Simulation summary

According to GGA-PBEsol, CsPbI<sub>3</sub> (I4/mcm) (+1.2% strain applied along the [100] axis) has an electron effective mass of 0.17 electron masses.
According to LAK, ordered MgSn<sub>0.5</sub>Si<sub>0.5</sub>N<sub>2</sub> (Pc) has an electron effective mass of 0.29 electron masses.
At the GGA-PBE level, cubic perovskite SrTiO<sub>3</sub> (at p = 1.5 GPa) shows an electron effective mass of 0.56 electron masses. Experimentally, SrTiO3 (Pm-3m) has an electron mass of 1.8 mₑ (roughly, a density-of-states mass, at light doping, below 9 K, from the electronic specific heat, on Nb-doped single crystals).
According to GGA-PBEsol, ordered Zn<sub>0.5</sub>Hg<sub>0.5</sub>S (P3m1) has an electron effective mass of 0.06 electron masses.
According to r²SCAN, GeSi2O6 (C222) (at 6 GPa) has an electron effective mass of 0.55 electron masses.
According to r²SCAN, ordered Hf<sub>0.25</sub>Zr<sub>0.25</sub>Ti<sub>0.5</sub>O<sub>2</sub> (C222) (+1% isotropic strain within the (100) plane) (remark: doubtful) has an electron effective mass of 0.86 electron masses.
At the GGA-PBE level, Al<sub>4</sub>N<sub>3</sub>F<sub>3</sub> (C2) (-2% isotropic strain within the (001) plane) shows an electron effective mass of 0.36 electron masses.
At the r²SCAN level, BaSrZr2O6 (Amm2) shows an electron effective mass of 0.52 electron masses.
According to GGA-PBE, Ba<sub>2</sub>TiSnO<sub>6</sub> (P4/mmm) (remark: doubtful) has an electron effective mass of 0.41 electron masses.
At the r2SCAN+D3(BJ) level, CaPbF<sub>4</sub> (P4/nmm) shows an electron effective mass of 0.64 electron masses.
According to revPBE, vacancy-ordered double perovskite Rb2PdCl6 (Fm-3m) has an electron effective mass of 0.91 electron masses.
At the GGA-PBEsol level, anti-K2NiF4-type Ca<sub>4</sub>As<sub>2</sub>O (+1% strain applied along the [001] axis) shows an electron effective mass of 0.26 electron masses.